Crystal	Symmetry	System	Method	Remark	Calculated band gap [eV]	experiment
orthorhombic ordered Hf0.5Zr0.5S2	#74	-	PBE	-	0.55	-
tetragonal Ba6SiGeO10	#121	-	HSE06@PBE	-	4.93	-
monoclinic ordered Ga0.4Al0.6Sb	#5	(1 0 0) face, 19.4 Å thick film	PBE	-	0.56	-
SiCO4	-	thin (010)-oriented layer, about 8 Å thick, orientation given in the ordered crystal's axes, with selenium in place of the outermost oxygen	HSE06	-	3.58	-
B1 magnesia	-	(0 0 1) face, 6.4 Å thick film	HSE06	-	4.80	bulk MgO (magnesia, Fm-3m): band gap = 7.8 eV
ScAlN2	P3m1	(11-20) surface, 6.7 Å film	WC	-	2.44	-
GaAlB2N4	P3m1	(11-20) surface, 5.8 Å film	PBE	-	2.02	-
rhombohedral GaS (gallium monosulfide)	#166	-	LDA	-	1.10	GaS (3-layer polytype, R-3m): band gap = 2.55 eV (film, room-temperature photoluminescence)
rhombohedral TlBiSe2 (thallium bismuth diselenide)	#166	(11-20) face, 6.5 Å thick film	HSE03	doubtful: so small a gap may close between the k-points	0.03	-
wurtzite CdTe	P63mc	(10-10) surface, 8.1 Å film	HSE06@PBE	-	2.01	CdTe (P63mc): band gap = 1.47 eV (film, UV-Vis absorption)
hexagonal BP (boron monophosphide)	#194	atomically thin sheet, 4L	LDA	-	0.16	bulk BP (F-43m): band gap = 2.0 eV (300 K)
bulk Janus 3R-MoSSe	-	atomically thin sheet, layer count 1	rVV10	-	1.68	MoSSe (Janus 1H monolayer, P3m1): optical gap = 1.75 eV (monolayer, 77 K, photoluminescence)
thortveitite-type magnesium diarsenate	#12	(1 1 0) face, 15.3 Å thick film	HSE06@PBE	-	5.40	-
rhombohedral sodium bismuth telluride (NaBiTe2)	#166	(11-20) face, 9.0 Å thick film	PBEsol	-	1.21	-
monoclinic InGa3P2As2	#8	(0 1 0) face, 4.0 Å thick film	HSE06@PBE	-	2.32	-
GaSb (gallium(III) antimonide)	-	thin (110)-oriented layer, ≈9 Å thick, Sb → P substitution at the outermost Sb sites	HSE06@PBE	-	0.76	-
tetragonal ordered AlP0.4As0.6	#119	(1 0 0) face, 5.9 Å thick film	r2SCAN+rVV10	-	0.50	-
orthorhombic Sb2Se3 (antimony(III) selenide)	#62	atomically thin sheet, layer count 1	LDA	-	0.81	bulk Sb2Se3 (orthorhombic, Pnma): band gap = 1.2 eV
WP2	Cmc21	(010) surface, 16.7 Å film	BLYP	-	0.00	bulk WP2 (Cmc21): band gap = 0 eV (a metal, no gap)
In2GaAsSb2	Imm2	(010) surface, 6.6 Å film	LDA	-	0.00	-
orthorhombic intermetallic AgCuAl2	#44	(1 0 0) face, 5.8 Å thick film	r2SCAN	-	0.00	-
triclinic ordered BaSe0.5S1.5	#1	-	PBE	-	1.16	-
trigonal scandium indium gallium oxide (Sc2InGaO6)	#164	-	HSE06	-	3.76	-
trigonal Ga3As2Sb	#156	(11-20) face, 4.1 Å thick film	PBEsol	-	1.27	-
monoclinic InSe	C2/m	sheet, 2 layers	r2SCAN+D4	-	1.85	InSe (rhombohedral gamma, R3m): band gap = 1.34 eV (few layers, 12 nm, photoluminescence)
litharge (lead monoxide)	-	-	HSE06@PBE	-	2.01	band gap = 1.92 eV (α-PbO litharge, tetragonal)
orthorhombic intermetallic IrPt	#59	(0 1 0) face, 11.6 Å thick film	PBE	-	0.00	-
Ir2Pd2GeSi	P3m1	(11-20) surface, 6.2 Å film	PBE	-	0.00	-
rhombohedral ordered CdS0.5Se0.5	#160	(11-20) face, 6.4 Å thick film	HSE06@PBE	-	2.38	-
trigonal gallium indium nitride (Ga2InN3)	#164	(10-10) face, 8.0 Å thick film	PBEsol	-	0.00	-
orthorhombic WGeSi	#42	(0 1 0) face, 7.0 Å thick film	r2SCAN	-	0.00	-
monoclinic Hg2GeSe4	#5	-	mBJ	-	1.23	Hg2GeSe4 (I-4): optical gap = 1.17 eV (at an unstated temperature, by diffuse reflectance)